Within DFT (r2SCAN), Au3TaSSe3 (R3m) (remark: doubtful) is found to have a mean electronic relative permittivity of 7.255 and a long-wavelength refractive index (mean over directions) of 2.693.
Within DFT (r2SCAN), dicopper tin trisulfide (Cmc21) is found to have a highest zone-centre vibration of the computed cell of 358.2 cm⁻¹.
Within PBEsol+D3(BJ), antifluorite magnesium silicide (+2% biaxial strain in the (111) plane) (remark: without LO-TO splitting) is found to have a highest zone-center phonon frequency of 307 cm⁻¹. As measured, unstrained Mg2Si (Fm-3m) has a highest zone-centre phonon of 266.9 cm⁻¹ (300 K, infrared-active TO mode).
Within DFT-PBEsol, GeSi2 (Imma) (-0.5% uniaxial strain along [010]) is found to have an energy relative to the unstrained cell of 0.260 meV/atom and a uniaxial stress, positive in tension of -0.754 GPa.